When WSe2 (P63/mmc) is measured, the band gap is 1.2 eV (n-type). At the AM05 level, 2H-WSe2 [P63/mmc] shows a computed largest spacing between adjacent energy levels near the Fermi level of 0.860 eV and a computed ε(lowest unoccupied) − ε(highest occupied) of 0.860 eV. At the B3LYP level, Sc3InGa2N6 [P3m1] shows a computed largest spacing between adjacent energy levels near the Fermi level of 2.626 eV and a computed ε(lowest unoccupied) − ε(highest occupied) of 2.626 eV. At the HSEsol level, a neutral Te-on-Sb antisite in a sheet of ScSbSeTe2 (35-atom cell) shows a computed largest spacing between adjacent energy levels near the Fermi level of 0.630 eV, a total magnetic moment per cell of 1 Bohr magnetons and a largest on-site spin moment of 0.236 Bohr magnetons. In the lab, HfO2 (monoclinic, P21/c) shows a band gap of 5.8 eV. At the DFT-PBE level, HfO2 [P42/nmc] shows a computed largest spacing between adjacent energy levels near the Fermi level of 4.670 eV and a computed ε(lowest unoccupied) − ε(highest occupied) of 4.670 eV. At the PBE+D3(BJ) level, monoclinic Cu2Cd3Sn3O8 [C2] shows a computed largest spacing between adjacent energy levels near the Fermi level of 0.429 eV and a computed ε(lowest unoccupied) − ε(highest occupied) of 0.429 eV. When Mg0.25Zn0.75O (alloy, wurtzite, P63mc) is measured, the band gap is 3.8 eV (film, 300 K, optical absorption). At the DFT-PBEsol level, the point defect N_O (site 4 of 4) in monoclinic ordered Mg0.25Zn0.75O [Pm] (x_N = 25%) (remark: doubtful) shows a computed largest spacing between adjacent energy levels near the Fermi level of 0.755 eV. At the DFT-PBE level, a neutral Sc vacancy (5-fold site) in Sc2ZnO4 [R3m] (28-atom cell) shows a computed largest spacing between adjacent energy levels near the Fermi level of 3.122 eV and a computed ε(lowest unoccupied) − ε(highest occupied) of 0.000 eV. According to DFT (r2SCAN), monoclinic RbSO2F [P2_1/m] has a computed largest spacing between adjacent energy levels near the Fermi level of 4.613 eV and a computed ε(lowest unoccupied) − ε(highest occupied) of 4.613 eV.